Te [Pm-3m], at 4 GPa by r²SCAN -> atomic volume 30.4 Å^3/atom [measured: Te (P3121) at ambient pressure: volume = 33.94 Å³/atom (diffraction)]
HfZr$_5$N$_6$ [P$\bar{6}$m2] by PET-MAD-S 1.6 (machine-learned potential) -> atomic volume 11.9 Å^3/atom
Hg$_3$AsSe$_4$I [P6$_3$mc], under 3 GPa pressure by PBEsol -> atomic volume 25.8 Å^3/atom
rock-salt TaC [Fm$\bar{3}$m] by PBEsol -> atomic volume 11.0 Å^3/atom [measured: volume = 11.04 Å³/atom (diffraction)]
Au$_2$ZnSnS$_4$ [I$\bar{4}$2m] by PBEsol -> atomic volume 22.1 Å^3/atom
SnGe$_2$SiO$_8$ [Cmm2], +1% equibiaxial strain in (001) by rigid-ion Morse (force field) -> atomic volume 9.9 Å^3/atom
sphalerite-type CdTe, +0.5% equibiaxial strain in (110) by Stillinger-Weber (force field) -> atomic volume 34.7 Å^3/atom [measured: unstrained CdTe (F-43m): volume = 34.01 Å³/atom (diffraction)]
CsGeI3 [R3m], -1% biaxial strain in the (11-20) plane by PBEsol -> atomic volume 40.9 Å^3/atom [measured: unstrained CsGeI3 (R3m): volume = 42.79 Å³/atom (293 K, diffraction)]
Pb2SbTaO6 [P4/mmm] by PBE -> atomic volume 14.7 Å^3/atom
ZnCd$_2$F$_2$Br$_4$ [Pmmm] by PET-MAD-S 1.6 (machine-learned potential) -> atomic volume 28.7 Å^3/atom
HfNi4Sn [F-43m], -1% biaxial strain in the (001) plane by PBEsol -> atomic volume 13.0 Å^3/atom
Rb2BrCl [P4/mmm] by PET-MAD-S 1.6 (machine-learned potential) -> atomic volume 33.0 Å^3/atom